{"formula": "CdO", "sg": "I4/m", "case": "+1.2% uniaxial strain along [100]", "xc": "PET-OMAD-S (machine-learned potential)", "frequency of the lowest Γ-point optical mode (negative values denote imaginary frequencies) [cm⁻¹]": 36.81}
{"formula": "Cs1 O8 S2 Sc1", "sg": "P-3m1, No. 164", "xc": "PBEsol", "atomic volume [Å³ per atom]": 16.9}
{"formula": "LaNi2Si", "sg": "R-3m", "xc": "rVV10", "calculated bandgap energy [eV]": 0.00}
{"formula": "Al2 Cu2 S1 Se1 Te2", "sg": "C2, No. 5", "case": "+3% [010] uniaxial strain, lateral dimensions fixed", "xc": "PBEsol", "calculated bandgap energy [eV]": 0.64}
{"formula": "ilmenite-type ZnTiO3", "sg": "R-3, No. 148", "xc": "PET-OMat-S+D3(BJ) (machine-learned potential)", "atomic volume [Å³ per atom]": 10.5}
{"formula": "intermetallic TiTa2Nb5", "sg": "I4/mmm, No. 139", "case": "same cell size and shape as TiTa2W5", "xc": "HSE06", "density of electronic states g(E) within roughly 0.2 eV on either side of the Fermi level [states/eV per atom]": 1.083}
{"formula": "intermetallic Ir2Pt", "sg": "Immm, No. 71", "xc": "PBEsol", "density of electronic states g(E) within roughly 0.2 eV on either side of the Fermi level [states/eV per atom]": 1.226, "mean carrier speed at the Fermi energy [10⁵ m/s]": 4.572, "G_VRH [GPa]": 178.6, "Hill-averaged Young's modulus [GPa]": 458.8, "isotropic Poisson ratio (VRH)": 0.284, "longitudinal wave velocity of the polycrystalline aggregate [km s⁻¹]": 5.154}
{"formula": "intermetallic TaNbMoRh", "sg": "F-43m, No. 216", "xc": "r²SCAN", "unit cell dimension a [Å]": 6.382, "crystal density [g/cm^3]": 12.08, "average nearest-neighbor distance [Å]": 2.764}
{"formula": "F6 Li1 P1", "sg": "Fm-3m, No. 225", "xc": "LDA", "atomic volume [Å³ per atom]": 11.3}
{"formula": "Ba2MgCd3Ge4", "sg": "C222", "case": "+1% biaxial strain in the (001) plane", "xc": "r²SCAN", "elastic strain energy [meV per atom]": 1.398, "⟨σ_∥⟩ (tension positive) [GPa]": 0.824}
{"formula": "Ag2 Ge1 Mg1 Se1 Te3", "sg": "Cm, No. 8", "xc": "HSE06", "calculated bandgap energy [eV]": 0.81}
{"formula": "Sc6CoO12 (scandium cobalt oxide)", "sg": "R-3, No. 148", "xc": "HSE06", "remark": "doubtful: the run may have ended in a false, metastable or unconverged electronic or spin state", "largest local magnetic moment (spin contribution) [Bohr magnetons]": 1.673}
{"formula": "Pb3CdTe4 (lead cadmium telluride)", "sg": "Pmmm, No. 47", "case": "(001) biaxial strain, ε = +2%", "xc": "GFN1-xTB (tight binding)", "remark": "without LO-TO splitting", "maximum zone-center phonon frequency (no LO-TO splitting) [cm⁻¹]": 156}
{"formula": "2H-MoTe2", "case": "ε_[11-20] = +2%, uniaxial", "xc": "rev-vdW-DF2", "remark": "doubtful: two programs disagree under rev-vdW-DF2", "c-axis κ_lat at 300 K [W/m-K]": 2.256, "expt.": "unstrained MoTe2 (P63/mmc): thermal conductivity = 2.5 W/(m K) (single crystal, along c, 300 K, TDTR)"}
{"formula": "Fe3PbSi2 (iron lead silicide)", "sg": "P-6m2, No. 187", "xc": "r2SCAN+rVV10", "magnetization M [μB per atom]": 1.16}
{"formula": "Ge2 Si1 Ti3 Zr3", "sg": "P-62m, No. 189", "xc": "rMS-RPBEl", "density of electronic states g(E) within roughly 0.4 eV on either side of the Fermi level [states/eV per atom]": 0.699}